Calculated properties

GW (G₀W₀@PBE) predicts that ilmenite-type CdSnO3 has a calculated bandgap of 2.30 eV. In the lab, it shows a band gap of 3.07 eV (ilmenite).
mBEEF gives Zr4Mo [I4/m] (with the lattice vectors of Ti4Mo) a density of states within about 0.2 eV of the Fermi energy of 1.030 states/eV per atom.
hybrid DFT (HSE06) predicts that SnTiF6 [Fm-3m] has a calculated bandgap of 4.06 eV.
PBEsol+DMFT predicts that CrTe2 [Cmcm] has a largest paramagnetic-state d-shell local moment at long times of 2.683 μB and a largest instantaneous d-shell magnetic moment of 3.126 μB.
DFT (PBEsol) gives PdPt5Ag2 [Immm] (uniaxial strain ε = -1.6% along [001]) a min. optical phonon freq. at Γ (imag. as negative) of 83.09 1/cm.
hybrid DFT (HSE06) predicts that Cu2SiO4 [I-42d] ((001) biaxial strain, ε = +1.6%) (remark: doubtful) has a calculated bandgap of 2.60 eV.
DFT (PBEsol) gives BaPdH6 [R-3m] (with the lattice vectors of SrPdH6) a min. optical phonon freq. at Γ (imag. as negative) of 113.2 1/cm.
DFT (r2SCAN) gives MgZnO2 [Pmmn] ((100) biaxial strain, ε = +2%) a largest Mg–ligand distance in the first coordination shell of 2.159 angstrom and an out-of-plane strain normal to (100) of -1.199 %.
hybrid DFT (HSE06) predicts that ZnNbPt2 [P4/mmm] has a ΔHf of -0.78 eV/atom.
AM05+U predicts that GdLaON [P2/m] has a density of states within about 0.4 eV of the Fermi energy of 0.271 states/eV per atom, a spin polarization near the Fermi level of -0.39 % and a maximum local spin moment of 6.890 μB.
optB88-vdW predicts that wurtzite GaP has a volume of 20.8 Å³/atom. When GaP (F-43m) is measured, the volume is 20.24 Å³/atom (diffraction).
GW (G₀W₀@r2SCAN) gives Sr3Ga3Ge2SbO14 [P321] (+3% biaxial strain in the (0001) plane) a calculated direct band gap of 5.473 eV.
MACE-MPA-0 (machine-learned potential) gives AgCuAl2O4 [P-6m2] (-1.2% biaxial strain in the (0001) plane) an E(ε) − E(0) of 3.505 meV/atom and an average in-plane stress (σxx + σyy)/2 (tensile > 0) of -4.416 GPa.
DFT (LDA) gives Al4PN2Sb [Pm] a volume of 15.2 Å³/atom.
AM05 gives TiNbGa2 [P4/mmm] a ΔHf of -0.45 eV/atom.
PET-OMAD-S (machine-learned potential) predicts that B2 ScAl has a volume of 18.7 Å³/atom.
hybrid DFT (HSE06) gives Ce4Mn4SiGe3 [I4mm] (pressure: 5 GPa) a density of states within about 0.4 eV of the Fermi energy of 0.707 states/eV per atom.
hybrid DFT (HSE06) predicts that Sr4ZnS5 [I4/mmm] has a min. optical phonon freq. at Γ (imag. as negative) of -171.7 1/cm.
PBEsol+DMFT predicts that Ni4MgSb [C2/m] has a largest paramagnetic-state d-shell local moment at long times of 0.126 μB, a largest instantaneous d-shell magnetic moment of 0.944 μB and a quasiparticle mass enhancement of 1.509.
DFT (r2SCAN) predicts that GaAlP2 [P3m1] (+1.2% shear strain between [1-100] and [0001]) has an E(ε) − E(0) of 0.396 meV/atom and a shear stress of 0.526 GPa.
PET-OMAD-S (machine-learned potential) predicts that Ga2AlPAs2 [I-4m2] ((001) biaxial strain, ε = +1.6%) has an isotropic average of the lattice thermal conductivity tensor at 300 K of 30.56 W/m·K, a lattice thermal conductivity κ⊥ (normal to c) at 300 K of 34.56 W/m·K and a lattice thermal conductivity (κxx + κyy + κzz)/3 at 300 K with one isotope per element of 31.16 W/m·K.
MACE-MPA-0 (machine-learned potential) gives WRu2 [P-1] (remark: doubtful; without LO-TO splitting) a top zone-centre optical mode of 188 1/cm.
r2SCAN+rVV10 gives MgCr2O5 [Cmcm] a density of states within about 0.4 eV of the Fermi energy of 0.263 states/eV per atom, a spin polarization near the Fermi level of 100 % and a maximum local spin moment of 1.682 μB.
r2SCAN+D3(BJ) gives Na2PtI6 [R-3] (uniaxial strain ε = +1.5% along [11-20]) a volume of 35.1 Å³/atom.